Crystal & Symmetry & Case & experimental value & Theory & Remark & Result \\
\hline
MgZn3O4 & P3m1 & +2.4% biaxial strain in the (0001) plane & - & r2SCAN+D3(BJ)-ATM & - & volume 12 Å³ per atom \\
GeFCl & No. 129 & - & - & GLLB-SC & - & hole mass (harmonic mean over directions) 0.868 m_e \\
W2ReO9 & Cmmm & - & - & LDA & doubtful & density of states within about 0.4 eV of the Fermi level 0.140 states/eV per atom \\
CdHgZnS3 & P3m1 & -3.6% biaxial strain in the (0001) plane, other dimensions held & - & PBEsol & - & energy relative to the unstrained cell 29.60 meV/atom; mean in-plane stress, positive in tension -5.870 GPa \\
NbTaO$_5$ & No. 6 & under biaxial strain of +0.8% in the (001) plane & - & PET-OMAD-S (machine-learned potential) & - & volume 14 Å³ per atom \\
TiSiO4 & P2 & - & - & r2SCAN & - & lattice constant a 5.244 Å; lattice constant b 9.455 Å; lattice constant c 5.914 Å; density 2.378 g/cm³; mean distance to the nearest neighbour 1.683 Å; β of the conventional cell 91.08 ° \\
PbSb$_2$O$_6$ & No. 166 & under 4.5 GPa & - & PBE & - & lattice constant a 10.45 Å; lattice constant c 11.15 Å; density 7.742 g/cm³; mean distance to the nearest neighbour 2.052 Å; shortest distance from Pb to its first shell of neighbours 2.408 Å; longest distance from Pb to its first shell of neighbours 2.784 Å \\
C40 CrSi2 & P6222 & - & highest zone-centre phonon 456 cm⁻¹ (the highest Raman-active mode, at 295 K, by Raman spectroscopy, on a single crystal) & LDA & without LO-TO splitting & highest zone-center phonon 486 cm⁻¹ \\